Simulation summary

Crystal & Symmetry & System & Method & Remark & Result & observed \\
\hline
CaZrSn2O7 & C2 & on the lattice of CaZrTi2O7 & DFT-r2SCAN & without LO-TO splitting & top optical phonon 887 cm⁻¹ & - \\
Ir$_4$Bi$_4$TeSe$_3$ & R3, No. 146 & - & DFT-PBEsol & - & volume 21.4 Å³ per atom & - \\
ScAlPAs & R3m, No. 160 & -0.5% biaxial strain in the (11-20) plane & DFT-r2SCAN & - & energy relative to the unstrained cell 0.447 meV/atom; mean in-plane stress, positive in tension -0.586 GPa & - \\
Ba$_3$Rh$_6$Zn$_2$Cd & C2/m, No. 12 & - & PET-OMat-S (machine-learned potential) & - & bulk modulus 61 GPa & - \\
bixbyite-type Al$_2$O$_3$ & - & - & DFT-PBEsol & - & volume 8.8 Å³ per atom & Al2O3 (R-3c): volume 8.50 Å³/atom (diffraction) \\
ordered Ba$_{0.5}$Sr$_{0.5}$As & P$\bar{6}$m2, No. 187 & - & DFT-PBEsol & - & elastic constant C44 25.12 GPa; Poisson's ratio (Hill average) 0.266; longitudinal speed of sound in a polycrystal 3.783 km/s; transverse speed of sound in a polycrystal 2.135 km/s; elastic Debye temperature 221.3 K & - \\
Sn$_2$HfS$_3$Se$_3$ & P3m1, No. 156 & - & rVV10 & - & elastic constant C13 14.28 GPa; elastic constant C33 35.67 GPa; elastic constant C44 8.01 GPa; Poisson's ratio (Hill average) 0.269 & - \\
CsYIn$_2$I$_2$Br$_4$ & P1, No. 1 & - & DFT-r2SCAN & doubtful & hole mass (harmonic mean over directions) 1.023 m_e & - \\
MgCdSSe & Pmm2 & -0.8% biaxial strain in the (010) plane & BEEF-vdW & - & energy relative to the unstrained cell 0.975 meV/atom; mean in-plane stress, positive in tension -0.627 GPa & - \\
ordered In$_{0.75}$Al$_{0.25}$P & I$\bar{4}$2m, No. 121 & -1.6% biaxial strain in the (100) plane & DFT-r2SCAN & - & volume 23.9 Å³ per atom & - \\
TlGa$_3$Al$_2$Sb$_6$ & P3m1, No. 156 & - & SevenNet-0 (machine-learned potential) & without LO-TO splitting & top optical phonon 279 cm⁻¹ & - \\
Cd$_3$Hg$_3$Se$_5$Te & P3m1, No. 156 & -1% biaxial strain in the (10-10) plane & DFT-r2SCAN & - & volume 29.9 Å³ per atom & - \\